First-principles data

With GLLB-SC, we obtain for Mg2GeO4 [#139] (at a pressure of 16 GPa) an electron effective mass of 0.39 m_0.
With revM11, we obtain for ZnSnSSe [#186] (-1% (0001) biaxial strain) a calculated direct band gap of 5.482 eV.
With r2SCAN, we obtain for FeAl6Ge2 (iron aluminum germanide) [#189] a bulk modulus of 91 GPa.
With r2SCAN, we obtain for intermetallic Mn3Co4Al [#69] a lattice parameter a of 5.657 angstrom, a lattice constant b of 5.661 angstrom, a c of 11.38 angstrom, a volumetric mass density of 7.790 g/cm³ and a mean nearest-neighbour distance of 2.442 angstrom.
Calculations on AuAgPd2In2 [P3m1] with PBEsol yield an E_form of -0.33 eV/atom.
Calculations on kesterite Cu2ZnSnSe4 [#82] (-3% strain along [100], no Poisson relaxation) with vdW-DF2 yield a strain-induced change in total energy of 4.713 meV/atom and a uniaxial normal stress (compression negative) of -1.885 GPa.
Calculations on C9H8ClNO3 [#2] with r2SCAN+D3(BJ) yield an atomic volume of 10.4 Å3/atom. Experimentally, it has a volume of 10.76 Å³/atom (120 K, diffraction).
Calculations on Be4MgTe5 (beryllium magnesium telluride) [#119] (in the unit cell of Be4CdTe5) with HSE06 (remark: doubtful) yield an electron effective mass of 0.36 m_0.